When HfZrS$_2$Te$_2$ (Cm) is calculated with optB88-vdW, the electronic density of states near the Fermi level (within about 0.2 eV) is 0.114 states/eV per atom.
When Rh$_2$CuZn$_3$ (Cmmm) is calculated with revTPSS, the electronic density of states near the Fermi level (within about 0.2 eV) is 0.183 states/eV per atom.
We ran HISS+SOC on NiCuTe (F$\bar{4}$3m) (-1% biaxial strain in the (001) plane) and found that its electronic density of states near the Fermi level (within about 0.2 eV) is 0.361 states/eV per atom, its mean magnitude of the group velocity on the Fermi surface is 8.235 10⁵ m/s, its strain energy E$_s$ is 0.647 meV/atom and its mean in-plane stress (negative in compression) is -0.741 GPa.
We ran GGA-PBEsol on Nb$_4$W (R$\bar{3}$m) and found that its electronic density of states near the Fermi level (within about 0.2 eV) is 1.113 states/eV per atom.
We ran DFT-LDA on SrPdP (P$\bar{6}$m2) and found that its electronic density of states near the Fermi level (within about 0.2 eV) is 0.445 states/eV per atom and its mean magnitude of the group velocity on the Fermi surface is 6.203 10⁵ m/s.
We ran WC on MoGaB$_4$ (P6/mmm) and found that its electronic density of states near the Fermi level (within about 0.2 eV) is 0.370 states/eV per atom.
When MgGa3 (I4/mmm) is calculated with HSE06 hybrid DFT, the electronic density of states near the Fermi level (within about 0.2 eV) is 0.319 states/eV per atom and the mean magnitude of the group velocity on the Fermi surface is 14.23 10⁵ m/s.
We ran r2SCAN meta-GGA on PdCuSn$_2$ (Fm$\bar{3}$m) and found that its electronic density of states near the Fermi level (within about 0.2 eV) is 0.467 states/eV per atom and its mean magnitude of the group velocity on the Fermi surface is 9.556 10⁵ m/s.
When SrCo$_2$Pb$_2$ (I4/mmm) (on the lattice of SrCo2Sn2) is calculated with HSE06 hybrid DFT, the electronic density of states near the Fermi level (within about 0.2 eV) is 0.244 states/eV per atom.
When alpha-Ti is calculated with BEEF-vdW, the electronic density of states near the Fermi level (within about 0.2 eV) is 1.161 states/eV per atom and the mean magnitude of the group velocity on the Fermi surface is 2.637 10⁵ m/s.
We ran HSE06 hybrid DFT on MnNi$_3$Ga$_2$ (P$\bar{3}$m1) (+1.5% biaxial strain in the (0001) plane, other dimensions held) and found that its electronic density of states near the Fermi level (within about 0.2 eV) is 0.366 states/eV per atom, its spin polarization around the Fermi energy is -39.52 % and its maximum atom-resolved spin moment is 4.213 μB.
We ran MS-PBEl on WNbS2Se2 (P-6m2) (on the lattice of WVS2Se2) and found that its electronic density of states near the Fermi level (within about 0.2 eV) is 0.497 states/eV per atom.
We ran GGA-PBEsol on B19 VPt (+4.5% uniaxial strain along [001], other dimensions held) and found that its electronic density of states near the Fermi level (within about 0.2 eV) is 1.054 states/eV per atom, its mean magnitude of the group velocity on the Fermi surface is 3.009 10⁵ m/s, its strain energy E$_s$ is 34.16 meV/atom and its tension-positive uniaxial stress is 16.48 GPa.
We ran TM on Sc2TiInO (P4/mmm) and found that its electronic density of states near the Fermi level (within about 0.2 eV) is 0.686 states/eV per atom, its spin polarization around the Fermi energy is -8.77 % and its maximum atom-resolved spin moment is 0.418 μB.
When Sc$_3$Pd$_2$Zn (P4/mmm) is calculated with r2SCAN meta-GGA, the electronic density of states near the Fermi level (within about 0.2 eV) is 0.562 states/eV per atom.
We ran WC on TiGa2Al (I-4m2) and found that its electronic density of states near the Fermi level (within about 0.2 eV) is 0.373 states/eV per atom and its mean magnitude of the group velocity on the Fermi surface is 5.379 10⁵ m/s.
When Sc$_3$RuAg$_2$ (P4/mmm) is calculated with LAK, the electronic density of states near the Fermi level (within about 0.2 eV) is 0.615 states/eV per atom.
When CaTiIr$_2$Ge (I$\bar{4}$m2) is calculated with GGA-PBEsol, the electronic density of states near the Fermi level (within about 0.2 eV) is 0.671 states/eV per atom, the shear modulus (VRH average) is 34.25 GPa, the Hill Young's modulus E$_H$ is 95.16 GPa, the C$_{11}$ is 159.0 GPa, the C$_{12}$ is 122.2 GPa and the C$_{13}$ is 129.0 GPa.
We ran r2SCAN+rVV10 on IrPdMg$_2$ (Fm$\bar{3}$m) and found that its electronic density of states near the Fermi level (within about 0.2 eV) is 0.327 states/eV per atom and its mean magnitude of the group velocity on the Fermi surface is 8.124 10⁵ m/s.
When TiCuIn (P6$_3$/mmc) is calculated with vdW-DF-C09, the electronic density of states near the Fermi level (within about 0.2 eV) is 0.888 states/eV per atom.
We ran DFT-LDA on L12 Pt$_3$Ag (remark: doubtful) and found that its electronic density of states near the Fermi level (within about 0.2 eV) is 0.885 states/eV per atom.
When MgPd$_2$Ag (P4/mmm) (on the lattice of MgPd2Zn) is calculated with r2SCAN+rVV10, the electronic density of states near the Fermi level (within about 0.2 eV) is 0.230 states/eV per atom and the mean magnitude of the group velocity on the Fermi surface is 10.62 10⁵ m/s.
We ran MS-B86bl on Y$_6$Al$_2$N (Fm$\bar{3}$m) and found that its electronic density of states near the Fermi level (within about 0.2 eV) is 0.789 states/eV per atom.
We ran WC on TaCoCuAl (Pmm2) and found that its electronic density of states near the Fermi level (within about 0.2 eV) is 0.696 states/eV per atom and its mean magnitude of the group velocity on the Fermi surface is 3.103 10⁵ m/s.
When ScIr$_3$ (Pm$\bar{3}$m) (on the lattice of VIr3) is calculated with HSE12, the electronic density of states near the Fermi level (within about 0.2 eV) is 0.531 states/eV per atom and the mean magnitude of the group velocity on the Fermi surface is 6.992 10⁵ m/s.
When Mg3ZnN (Pm-3m) is calculated with HSE03, the electronic density of states near the Fermi level (within about 0.2 eV) is 0.279 states/eV per atom.
We ran HSE12s on ZrHfZn$_4$ (F$\bar{4}$3m) and found that its electronic density of states near the Fermi level (within about 0.2 eV) is 1.104 states/eV per atom.
In experiments on HfN (Fm-3m), the plasma energy is 7.3 eV (film, 295 K, Drude-Lorentz fit to published optical spectra) and the plasma energy is 8.09 eV (film, 295 K, Drude-Lorentz fit to published optical spectra). When rock-salt HfN (Fm-3m) (+2% biaxial strain in the (111) plane) is calculated with r2SCAN meta-GGA, the electronic density of states near the Fermi level (within about 0.2 eV) is 0.296 states/eV per atom, the mean magnitude of the group velocity on the Fermi surface is 10.95 10⁵ m/s, the free-carrier plasma energy averaged over all directions is 9.074 eV, the ħω_p,ab is 9.076 eV, the ω$_p$ ∥ c is 9.072 eV and the mean ρ$_0$ × λ over crystal directions is 6.890 10⁻¹⁶ Ω m².
We ran DFT-LDA on SrCuGe$_2$ (R$\bar{3}$m) and found that its electronic density of states near the Fermi level (within about 0.2 eV) is 0.315 states/eV per atom and its mean magnitude of the group velocity on the Fermi surface is 7.491 10⁵ m/s.
When CaAg3Ga2 (Cmmm) (+2% biaxial strain in the (001) plane) is calculated with MS2, the electronic density of states near the Fermi level (within about 0.2 eV) is 0.355 states/eV per atom.
When CsKAl$_2$Pb$_2$ (P4mm) (on the lattice of CsKIn2Pb2) is calculated with HSE06 hybrid DFT (remark: doubtful), the electronic density of states near the Fermi level (within about 0.2 eV) is 0.254 states/eV per atom.
When InNbCu$_4$ (F$\bar{4}$3m) is calculated with optB88-vdW (remark: doubtful: a missing or small moment may come from starting with too little spin, or none), the electronic density of states near the Fermi level (within about 0.2 eV) is 1.231 states/eV per atom and the maximum atom-resolved spin moment is 0.001 μB.